Computed values

| Crystal | Symmetry | Functional | Volume per atom [Å3/atom] | experiment |
|---|---|---|---|---|
| hexagonal WO3 | P6/mmm | PET-OMat-S (machine-learned potential) | 15.7 | volume = 14.99 Å³/atom (diffraction) |
| NbGeO4 | I-4m2 | PET-OMAD-S (machine-learned potential) | 12.2 | - |